cubic Na3NiHfV3O12 (Ia-3); HSE06; calculated electronic band gap: 4.30 eV
orthorhombic neodymium nickel germanide (NdNiGe) (Pnma); PBEsol; formation energy: -0.73 eV atom⁻¹
orthorhombic ruthenium osmium telluride (RuOsTe4) (P2_12_12), (102) facet; r2SCAN+rVV10; surface energy σ: 1.06 J m⁻²
rhombohedral lanthanum uranium sulfide (LaUS2) (R-3m); r2SCAN; magnetic moment: 0.76 Bohr magnetons per atom
tetragonal copper germanide (Cu4Ge) (I4/m), (121) facet; r2SCAN; non-dissociative H2O adsorption energy with the r2SCAN functional: -0.33 eV
Cu11As (P4/mmm); r2SCAN; calculated electronic band gap: 0.00 eV
Al3AsS3 (P3m1); r2SCAN+rVV10; magnetic moment: 0.00 Bohr magnetons per atom
rhombohedral Y-Mg-Ni-Bi compound Y3MgNi2Bi4 (R3m); HSE06+D3; formation energy: -0.82 eV atom⁻¹
triclinic sodium tungsten sulfide (Na4W5S20) (P1); HSE06; calculated smallest direct gap: 1.71 eV; calculated E_g (with SOC): 1.60 eV
Ni2P (P-62m), pH: 7; a Pourbaix diagram (r2SCAN, with tabulated energies of ions and oxides); energy above the Pourbaix hull at pH = 7 and E = 0 V: 0.38 eV atom⁻¹; fraction of atoms, not counting oxygen and hydrogen, that pass into solution or the gas phase at pH 7 and a potential of 0 V: 33 %; PBR based on oxygen-containing solid products (pH 7, 0 V): 0.0
IrCu2Zn5 (P4/mmm); r2SCAN; bulk modulus K: 148 GPa
monoclinic Al3SbTe3 (Pc); r2SCAN+rVV10; calculated electronic band gap: 1.45 eV